DFT results

Compound; Space group; System; Functional; Result; measured
intermetallic Ir3Ga2Al; P4/mmm; -; r2SCAN meta-GGA; "lattice constant a 3.011 Å; lattice constant c 9.068 Å"; -
MgAlB4 (magnesium aluminum boride); P6/mmm; Sn(Al) center, 1 in 4; r2SCAN meta-GGA; "lattice constant a 3.062 Å; lattice constant c 6.830 Å; mean distance from the doped site to its 12 nearest neighbours 2.447 Å; change in volume per atom 4.142 %"; -
intermetallic Au12CuIn3; P4/mmm; Ga(In) center (site 1 of 2), 1 in 6; r2SCAN meta-GGA; "lattice constant a 4.154 Å; lattice constant c 16.39 Å; mean distance from the doped site to its 12 nearest neighbours 2.916 Å; change in volume per atom -0.827 %"; -
VNi2Ga; Fm-3m; -; r2SCAN meta-GGA; "lattice constant a 5.741 Å; density 8.356 g/cm³; mean distance to the nearest neighbour 2.486 Å; shortest distance between two atoms 2.486 Å"; a = 5.806 Å (diffraction)